CdI2-type tin diselenide, 2D sheet, 4 layers thick; HSE03; calculated direct band gap: 1.345 eV [experiment: bulk SnSe2 (CdI2 type, P-3m1): smallest direct gap 1.62 eV (single crystal, 300 K, forbidden direct transitions, optical absorption edge)]
ilmenite-type lithium metaarsenate, (11-20) surface plane, 9.6 Å thick; revPBE+D3(BJ); calculated direct band gap: 2.866 eV
SnSiO4 (Cmmm), (0 1 0) surface plane, 9.7 Å thick; PBE0@PBE; calculated direct band gap: 3.868 eV
In2SeS (P3m1), 2D sheet, 3 layers thick; DFT (LDA); calculated direct band gap: 0.794 eV
B6N3AsP2 (P31m), (10-10) surface plane, 13.0 Å thick; HSE06@PBE; calculated direct band gap: 0.691 eV
W2S3Se (P2_1/m), 2D sheet, thickness 1 layer; optB86b-vdW; calculated direct band gap: 1.823 eV
Sn3Ge5S4Se4 (Pm), sheet, 2 layers; PBE0@PBE; calculated direct band gap: 1.889 eV
CdZnTe2 (R3m), (11-20) surface, 9.0 Å film; HSE06+D3(BJ); calculated direct band gap: 2.292 eV
r-BN (R3m), sheet, 2 layers; rVV10; calculated direct band gap: 4.530 eV [experiment: BN (hexagonal (h-BN), P63/mmc): smallest direct gap 6.4 eV (film, 300 K, photocurrent spectroscopy)]
Ba2CaF6 (P-3m1), (11-20) surface, 8.5 Å film; HSE06@PBE; calculated direct band gap: 7.543 eV
Sb2Te3 (R-3m), sheet, 2 layers; PBE+D3(BJ); calculated direct band gap: 0.411 eV
Hf2TiS6 (C2/m), sheet, 2 layers; PBE+D3(BJ); calculated direct band gap: 0.538 eV
NaGeI3 (P2_1/m), 2D sheet, 2 layers thick; PBE0@PBE; calculated direct band gap: 4.164 eV
silicon (Ia-3), (1 1 0) surface plane, 4.7 Å slab, dangling bonds saturated with H; DFT-PBEsol; calculated direct band gap: 2.085 eV [experiment: bulk Si (BC8, Ia-3): band gap 0.03 eV (direct)]
Nb2HfO6 (P4_2/mnm), (0 0 1) surface plane, 9.0 Å thick; DFT-HSE06 (remark: doubtful: the cells may differ in a second way, such as a distortion that only some of them made, so their differences needn't come from the stated change); calculated direct band gap: 2.132 eV
Li2SnN2 (P-3m1), (11-20) surface plane, 6.5 Å thick; DFT-HSE06; calculated direct band gap: 1.970 eV